BaMnO2 (space group Cmcm, #63), cell parameters taken from BaCuO2 | MACE-MPA-0 (machine-learned potential) (remark: without LO-TO splitting) | highest phonon wavenumber at q = 0 (without LO–TO splitting) 534 1/cm
KAgPtF6 (space group P312, #149) | r²SCAN (remark: without LO-TO splitting) | highest phonon wavenumber at q = 0 (without LO–TO splitting) 579 1/cm
Ti2SnO6 (space group P-31m, #162) | rigid-ion Morse (force field) | lowest optical phonon frequency at Γ (imaginary shown as negative) 200.1 1/cm
Ta2Ru2RhCo3 (space group C2/m, #12) | DFT-LDA | density of states within about 0.2 eV of the Fermi energy 0.983 states/eV per atom
RbMg4PAs2 (space group P4/mmm, #123) | GGA-PBEsol | directionally averaged hole effective mass (harmonic mean) 0.696 m0 | G_Hill 17.25 GPa | polycrystalline Young's modulus (Hill) 43.25 GPa | C11 85.11 GPa | C12 14.66 GPa
InSbGeTe4 (space group R3m, #160), under biaxial strain of -2% in the (0001) plane | TASK | calculated E_gap 0.18 eV
NiPtB2 (space group I-4m2), at 4.5 GPa | HSE | mean atomic volume 12.0 A^3/atom
WGeSi (space group C2/m, #12) | r²SCAN | density of states within about 0.2 eV of the Fermi energy 0.108 states/eV per atom | bulk resistivity × MFP, directional mean 47.94 10⁻¹⁶ Ω m²
BiSbGeO5 (space group Cm, #8) | r²SCAN | crystal density 6.891 g/cm^3 | mean distance to the closest neighbouring atom 1.903 Å | length of lattice vector a 5.398 Å | cell length b 15.90 Å | lattice parameter c 5.429 Å | angle β between the conventional lattice vectors a and c 91.40 degrees
Hf2Ru6C (space group Fm-3m, #225) | MACE-MPA-0 (machine-learned potential) | longitudinal sound velocity v_l (polycrystalline) 5.397 km s⁻¹ | transverse acoustic velocity v_T in polycrystalline form 2.682 km s⁻¹ | Debye temperature Θ_D from the average sound velocity 368.6 K
HfNi5 (space group Cmmm, #65) | GGA-PBEsol | ΔE_f -0.30 eV per atom
HfSSe (space group C2/m), on the lattice of PtSSe | rVV10 | calculated E_gap 0.00 eV
Na2AgBi (space group Cmcm, #63) | PET-OMAD-S+D3(BJ) (machine-learned potential) | G_Hill 17.36 GPa | polycrystalline Young's modulus (Hill) 43.55 GPa | Poisson's ratio ν_H in the Hill approximation 0.254 | longitudinal sound velocity v_l (polycrystalline) 2.934 km s⁻¹ | transverse acoustic velocity v_T in polycrystalline form 1.684 km s⁻¹ | Debye temperature Θ_D from the average sound velocity 191.5 K
Sr4O3 (space group P-43m) | GGA-PBEsol | calculated E_gap 0.36 eV
MgPtIn (space group F-43m, #216) | HISS | mean atomic volume 21.1 A^3/atom
TiNb2 (space group Cmcm, #63) | GGA-PBEsol | lowest optical phonon frequency at Γ (imaginary shown as negative) 78.73 1/cm
Rh2CuAl3 (space group P4/mmm, #123) | DFT-LDA | mean atomic volume 12.8 A^3/atom
ordered BeMgSe0.5Te1.5 (space group P-4m2, #115), cell parameters taken from Be2Mg2STe3 | MACE-MPA-0+D3(BJ) (machine-learned potential) (remark: without LO-TO splitting) | highest phonon wavenumber at q = 0 (without LO–TO splitting) 510 1/cm
orthorhombic ZrMo2O8, uniaxial [010] strain of +1% | r²SCAN | mean atomic volume 18.2 A^3/atom; vs experimental value: unstrained ZrMo2O8 (Pmn21): volume 17.87 Å³/atom (diffraction)
ordered Cd0.5Hg0.5Se0.25Te0.75 (space group Pmm2, #25) | GGA-PBEsol | mean atomic volume 32.7 A^3/atom
HfNi2As2 (space group P-3m1, #164) | vdW-DF-cx | calculated E_gap 0.00 eV
C5Sn3 (space group R3m, #160) | GGA-PBEsol | mean atomic volume 13.7 A^3/atom
Ti4CN3 (space group Pmmm) | r²SCAN (remark: doubtful: two programs disagree under PBEsol) | ΔE_f -1.77 eV per atom
ordered BaS0.2Se0.8 (space group Immm, #71), under uniaxial strain of +2.4% in the [010] direction, other dimensions fixed | HSE | calculated E_gap 2.88 eV